Simulation summary

## Sc₂BiSbO₈ (Cmmm, No. 65)
HISS results
calculated band gap: 2.97 eV

## Yb3AuIn3Ge2 (P-62m), (10-10) surface, 6.3 Å film
DFT (r2SCAN) results
calculated band gap: 0.00 eV
expt.: bulk Yb3AuIn3Ge2 (P-62m): band gap = 0 eV (metallic, no gap)

## Hf2AsP (P63/mmc), neutral As-on-P antisite, 32-atom cell, from the pure elements
hybrid DFT (HSE06) results
remark: doubtful: it includes the strain energy of another functional's geometry
formation energy: 0.79 eV

## NaLiCuF₆ (11-20) surface (P312, No. 149), 10.1 Å thick
r2SCAN+D3(BJ)-ATM results
remark: doubtful: it includes the strain energy of another functional's geometry
surface energy: 0.58 J/m2

## MgCrGaS₄ (Imma, No. 74), neutral V_Cr, vs. pure elements, 28 atoms/cell
r2SCAN+rVV10 results
remark: doubtful: the run may have ended in a false, metastable or unconverged electronic or spin state
formation energy: 6.51 eV

## YZr₃Cu₂ (P4mm, No. 99)
DFT (r2SCAN) results
lattice constant a: 3.268 Å
lattice constant c: 11.49 Å
density: 6.628 g/cm³
mean distance to the nearest neighbour: 2.870 Å
mean distance from Y to its 13 nearest neighbours: 3.265 Å

## ordered Mg₀.₂Cd₀.₈O (I4/mmm, No. 139)
r2SCAN+D4 results
volume: 12.3 Å³/atom

## Hf5MoN6 (P-62m), (10-10) surface, 9.2 Å film
DFT (r2SCAN) results
work function: 3.90 eV

## YSc₄In₃N₈ (P2/m, No. 10), neutral V_Sc (site 2 of 2), 32-site supercell
DFT (PBEsol) results
remark: doubtful: the moment doesn't fit the electron count, so bands are partly filled on this k-mesh
net spin moment of the cell: 0.828 μB
largest spin moment on one atom: 0.086 μB

## Ba₃CaRu₂O₈Cl (C2/m, No. 12), two dopants in close proximity
DFT (r2SCAN) results
remark: doubtful: the cells may be in different spin or electronic states, so their differences needn't come from the stated change
interaction energy of the pair (negative for attraction): -2.889 eV

## Al₂Si₂O₇ (P2₁/c, No. 14)
SevenNet-l3i5 (machine-learned potential) results
formation energy: -2.86 eV/atom
expt.: Al2Si2O7 (metakaolinite): formation enthalpy = -792.7 kcal/mol (298 K)

## perovskite CaCrO₃
hybrid DFT (HSE06) results
remark: not the ground state; doubtful
calculated band gap: 1.53 eV

## PdAu₄In₂ (Cmmm, No. 65), neutral Pd_In, vs. pure elements, 28 atoms/cell
MACE-MPA-0 (machine-learned potential) results
formation energy: 0.72 eV

## Ir₂ZnGa (P4/mmm, No. 123)
WC results
density of states within about 0.2 eV of the Fermi level: 0.216 states/eV per atom
mean Fermi velocity: 9.991 10⁵ m/s

## ordered HfSi₀.₅Ge₀.₅O₄ (I-4m2, No. 119)
OFR2 results
mean electron effective mass: 0.56 m_e

## MnIrPt₂ (P4/mmm, No. 123)
DFT (PBEsol) results
lattice constant a: 3.812 Å
lattice constant c: 3.890 Å